Calculated properties

| crystal | space group | case | measured | method | remark | result |
|---|---|---|---|---|---|---|
| rhombohedral In₃Ga₄O₁₃As | R3̄, #148 | - | - | HSE06 | - | calculated band gap 2.56 eV |
| rhombohedral Th₃N₄ | R3̄m, #166 | - | band gap 1.7 eV | r²SCAN | - | calculated smallest direct gap 2.21 eV; calculated SOC-corrected band gap 1.69 eV |
| monoclinic Eu₂CBi | Cc, #9 | - | - | r²SCAN+rVV10 | - | mass density 8.16 g/cm³; signed distance to the hull of all other phases (positive above) 70 meV atom⁻¹; cohesive energy Ec 4.48 eV atom⁻¹; electronic density of states at the Fermi level N(EF) 0.18 per eV per atom |
| trigonal AlMoSi | P3₂12, #153 | (112̄1) surface plane | - | r²SCAN | - | E_surf 2.12 J m⁻² |
| monoclinic GeAs | C2/m, #12 | (201̄) surface plane | - | r²SCAN | - | E_surf 0.04 J m⁻² |
| CuMgBeAlS4 | Pc | - | - | r²SCAN | - | ΔEf -1.18 eV atom⁻¹ |
| orthorhombic InAc₅As₄ | Cmcm, #63 | - | - | r²SCAN+rVV10 | - | calculated band gap 0.00 eV |
| hexagonal Bi₂GaHf₄N₂ | P6₃/mmc, #194 | (0001) surface plane | - | r²SCAN | - | E_surf 0.08 J m⁻² |
| RhPd2Al2Bi | P4/nmm | - | - | PBEsol | - | volume per atom 16.8 Å³/atom |
| GdInO3 | P63cm | - | - | r²SCAN | the magnetic order is undecided | maximum atomic magnetic moment μ_max 6.87 μ_B; magnetization 0.38 T; min(E_non-FM) − EFM -3 meV per magnetic atom |
| triclinic Ga₃FeO₆ | P1̄, #2 | - | - | r²SCAN+U | - | elastic shear modulus 70 GPa; Young's modulus (Y) 184 GPa |
| RuCuGe2 | Pmn21 | (101) surface | - | RPBE | - | ΔE_H (RPBE) -0.06 eV |
| Bi2Ge2O7 | C2/m | - | - | r²SCAN | - | total magnetic moment per atom 0.00 μB/atom |
| La5Se5S2 | C2/m | - | - | PBEsol | - | volume per atom 28.1 Å³/atom |
| cubic Ir₂MgS₄ | Fd3̄m, #227 | hydrogen interstitial | - | the study of a defect (r²SCAN, against HSE06's band edges) | - | defect formation energy (DFE) with EF at the center of the band gap, under defect-favoring growth conditions 2.05 eV; formation energy of H_i⁺ at the VBM 1.09 eV |
| trigonal TeS₂ | P3̄m1, #164 | - | - | rev-vdW-DF2 | with spin-orbit coupling | signed distance to the hull of all other phases (positive above) 40 meV atom⁻¹ |
| orthorhombic GaZnSbTe | Pmn2₁, #31 | - | - | r²SCAN+rVV10 | - | mass density 5.63 g/cm³; signed distance to the hull of all other phases (positive above) 25 meV atom⁻¹; cohesive energy Ec 2.85 eV atom⁻¹ |
| triclinic Mn₁₂Ge₁₁O₃₆C | P1, #1 | - | - | HSE06 | - | ΔEf -1.81 eV atom⁻¹ |
| tetragonal Mn₄BSb₂ | I4/mcm, #140 | - | - | r²SCAN | - | elastic shear modulus 42 GPa; Young's modulus (Y) 99 GPa |
| KCuTe | P63/mmc | - | - | r²SCAN | - | r2SCAN high-frequency relative permittivity 6.52 |
| CaY6ThON7 | P4/mmm | - | - | r²SCAN+rVV10 | - | total magnetic moment per atom 0.00 μB/atom |
| cubic RhCa₂H₆ | Fm3̄m, #225 | (110) surface plane | - | r²SCAN | - | E_surf 0.66 J m⁻² |
| tetragonal HfNTe | P4/nmm, #129 | - | - | r²SCAN | - | total magnetic moment per atom 0.00 μB/atom |
| orthorhombic TiCuCsSeS₂ | C222₁, #20 | - | - | r²SCAN+rVV10 | - | total magnetic moment per atom 0.00 μB/atom |